Computed values

Crystal & Symmetry & System & Functional & Remark & Result & observed \\
\hline
Nb₃VCN₃ & No. 156 & - & DFT-r2SCAN & - & volume 10.5 Å³/atom & - \\
Al₇As₄Sb₃ & No. 160 & - & DFT-r2SCAN & - & lowest q = 0 optical phonon frequency ν_opt (minus sign if imaginary) 35.29 cm-1; average κL at 300 K 35.09 W/(m K); in-plane (⊥ c) lattice thermal conductivity at 300 K 41.70 W/(m K); lattice thermal conductivity parallel to c (300 K) 21.86 W/(m K); average κL at 300 K (isotopically pure) 35.64 W/(m K) & - \\
V8Au & I4/mmm & - & PET-OMat-S (machine-learned potential) & - & lowest q = 0 optical phonon frequency ν_opt (minus sign if imaginary) 107.0 cm-1 & - \\
MgZnO2 & P4/nmm & at 3 GPa & DFT-r2SCAN & - & average κL at 300 K 17.30 W/(m K); in-plane (⊥ c) lattice thermal conductivity at 300 K 19.00 W/(m K); lattice thermal conductivity parallel to c (300 K) 13.89 W/(m K); average κL at 300 K (isotopically pure) 17.68 W/(m K) & - \\
Al₃P₂As & No. 44 & (001)-plane biaxial strain: +0.8% & DFT-r2SCAN & - & volume 21.4 Å³/atom & - \\
LaZrPb intermetallic & No. 129 & - & DFT-r2SCAN & - & unit-cell edge length a 4.528 Å; c 8.785 Å; mass density 8.064 g cm⁻³; mean distance to the closest neighbouring atom 3.203 Å; avg. distance from Pb to its 9 NNs 3.268 Å & - \\
CaMgZnAl intermetallic & No. 216 & - & PET-MAD-S 1.6 (machine-learned potential) & - & volume 21.2 Å³/atom & - \\
ScAgCuIn & F-43m & -1% biaxial strain in the (001) plane & DFT-r2SCAN & - & mass density 7.812 g cm⁻³; mean distance to the closest neighbouring atom 2.839 Å; shortest center-to-vertex distance in the Sc coordination polyhedron 2.839 Å; longest Sc–neighbour distance in the first coordination sphere 2.839 Å; ε⊥ (normal to the (001) plane) 1.499 % & - \\
orthorhombic Cu2GeSe3 & Imm2 & +1% biaxial strain in the (001) plane & DFT-HSE06 & - & total energy per atom referenced to zero strain 1.044 meV atom⁻¹; mean biaxial stress (tension positive) 0.761 GPa & - \\
Ba₄O₃ (barium oxide) & No. 215 & - & DFT-PBEsol & doubtful: the gap is so narrow that the bands may be inverted & CBM effective mass 0.26 mₑ & - \\
KNaTiF6 & P312 & +2% biaxial strain in the (10-10) plane & evGW0@r2SCAN & - & calculated Eg^dir 11.12 eV & - \\
La₂Ir intermetallic & No. 58 & - & r2SCAN+SOC & - & calculated energy gap 0.00 eV & - \\
Ba₂HfO₄ (barium hafnium oxide) & No. 139 & - & evGW@r2SCAN & - & calculated Eg^dir 5.400 eV & - \\
Rh2O3(II)-type In₂O₃ & - & -1.5% uniaxial strain parallel to [010] & DFT-r2SCAN & - & unit-cell edge length a 8.026 Å; b-axis lattice constant 5.433 Å; c 5.630 Å; mass density 7.511 g cm⁻³; mean distance to the closest neighbouring atom 2.135 Å; shortest center-to-vertex distance in the O coordination polyhedron 2.133 Å & In2O3 (Pbcn): a = 7.929, b = 5.482, c = 5.59 Å (powder, on the paper's own axes); unstrained In2O3 (bcc, Ia-3): density 7.18 g/cm³ \\
Mg₅S₄Te & No. 119 & (001)-plane biaxial strain: +1% & DFT-r2SCAN & without LO-TO splitting & maximum zone-center phonon frequency (no LO-TO splitting) 382 cm-1 & - \\
Ag₃O (silver oxide) & No. 162 & - & DFT-r2SCAN & - & volume 15.2 Å³/atom & volume 15.16 Å³/atom (diffraction) \\